Calculated properties

| Compound | Symmetry | Case | Theory | Cell volume per atom [A^3/atom] | lab value |
|---|---|---|---|---|---|
| HfCo2Si2 | I4/mmm | - | rSCAN | 13 | - |
| ScAl2GaN4 | R-3m | - | GGA-PBEsol | 9 | - |
| PtCuAl2 | P2/m | - | GGA-PBEsol | 14 | - |
| ZrPtGe | F-43m | - | GGA-PBE | 20 | ZrPtGe (Pnma): volume 16.91 Å³/atom (295 K, diffraction) |
| rock-salt magnesium sulfide | - | at a pressure of 10 GPa | GGA-PBEsol | 16 | MgS (Fm-3m) at ambient pressure: volume 17.61 Å³/atom (diffraction) |
| layered lithium cobalt oxide | - | - | r²SCAN | 8 | volume 8.04 Å³/atom (298 K, diffraction) |
| rock-salt potassium fluoride | - | - | PET-OMAD-S (machine-learned potential) | 19 | volume 19.11 Å³/atom (diffraction) |
| delafossite copper gallium oxide | - | at a pressure of 15 GPa | LDA | 10 | CuGaO2 (R-3m) at ambient pressure: volume 11.32 Å³/atom (diffraction) |
| Cu3Ga2 | R-3m | - | GGA-PBEsol | 13 | - |
| ScInGaN3 | P3m1 | - | GGA-PBE | 12 | - |
| BN | F-43m | +0.5% biaxial strain in the (111) plane | GGA-PBE | 6 | unstrained BN (F-43m): volume 5.91 Å³/atom (diffraction) |
| cubic rhenium trioxide | - | at a pressure of 20 GPa | SevenNet-0 (machine-learned potential) | 13 | ReO3 (Pm-3m) at ambient pressure: volume 13.02 Å³/atom (diffraction) |